Simulation summary

GaY4Si3 in Cm, monoclinic; r2SCAN meta-GGA; electronic DOS in a window of about ±0.4 eV centered on the Fermi energy: 0.535 states/eV per atom; maximum zone-centre vibrational frequency of the computational cell: 326.9 1/cm; ΔE_mix vs. Cmcm YGa and Cmcm YSi: -17.03 meV/atom
Nb4CN2 in I-4m2, tetragonal; SOGGA; electronic DOS in a window of about ±0.2 eV centered on the Fermi energy: 0.460 states/eV per atom
Ag3CoC6N6 in P-31m, trigonal; r2SCAN meta-GGA (remark: without LO-TO splitting); highest Γ-point phonon frequency: 2266 1/cm [experiment: highest zone-centre phonon 2205 cm⁻¹ (80 K, Raman spectroscopy)]
ZnCdGeS4 in I-4, tetragonal; DFT-LDA; E_f: -0.64 eV per atom
hexagonal perovskite Ta4Ba5O15; HSEsol; theoretical electronic band gap: 4.44 eV [experiment: band gap 4.06 eV (undoped)]
YZr2N3 in P-3m1; DFT (PBEsol); bulk modulus B0: 235 GPa
InYNa2I6 in R3, rhombohedral; DFT (PBEsol); bulk modulus B0: 14 GPa
Ag2InAu in P4mm, tetragonal; HSE06 hybrid DFT; volume: 19.0 Å^3/atom
Ca6Se3TeS2 in C2/m, monoclinic; DFT (PBEsol); harmonic average of the effective mass of holes over crystal directions: 0.411 m_e; G_VRH: 34.52 GPa; Hill Young's modulus EH: 84.78 GPa; maximum zone-centre vibrational frequency of the computational cell: 259.9 1/cm; ΔE_mix vs. R-3m Ca2SeTe and R-3m Ca2SeS: 19.04 meV/atom; isotropic Poisson ratio (VRH): 0.228
NaBiZr2O6 in Imm2; DFT (PBEsol); volume: 13.3 Å^3/atom
Hg2Cd3Se5 in I-4m2, tetragonal, -2% uniaxial strain along [100]; r2SCAN meta-GGA; lowest zone-centre optic mode frequency (negative when imaginary): 15.20 1/cm
BaSrZnAl in R3m; r2SCAN meta-GGA; phonon-limited basal-plane resistivity at 300 K: 71.54 micro-ohm cm; ρph(300 K) along c: 425.0 micro-ohm cm; electron-phonon coupling parameter: 0.542; electronic mean free path ℓ at 300 K: 2.733 nm